Calculations on TiSiO$_{4}$ (titanium orthosilicate) (space group Cmmm) with DFT-HSE06 yield a computed E$_{g}$ (direct) of 2.76 eV, a D$_{calc}$ of 4.29 g/cm3 and a decomposition energy (negative if stable) of 169 meV per atom.
Calculations on Sn$_{2}$Ge$_{3}$Te$_{5}$ (space group R3m) with DFT-HSE06 yield a computed E$_{g}$ (direct) of 0.81 eV.
Calculations on Rb2HgGe (space group C2/m) with DFT-HSE06 yield a computed E$_{g}$ (direct) of 0.55 eV.
With DFT-HSE06, we obtain for MgZn2N2 (space group Ibca) a computed E$_{g}$ (direct) of 1.49 eV.
Calculations on Ni$_{4}$MnO$_{5}$ (space group I4/m) with r2SCAN+U yield a computed E$_{g}$ (direct) of 2.60 eV.
Calculations on TmZrPtAgSn$_{2}$ (space group R3m) with DFT-HSE06 (remark: 4f levels left out) yield a computed E$_{g}$ (direct) of 1.54 eV and a computed SOC-corrected band gap of 0.41 eV.
Calculations on MgTe (space group R-3m) with DFT-HSE06 yield a computed E$_{g}$ (direct) of 2.45 eV. Measurements on MgTe (F-43m) find a band gap of 3.67 eV (2 K).
With DFT-HSE06, we obtain for KAl$_{2}$GeAs (space group P2$_{1}$/c) a computed E$_{g}$ (direct) of 0.98 eV.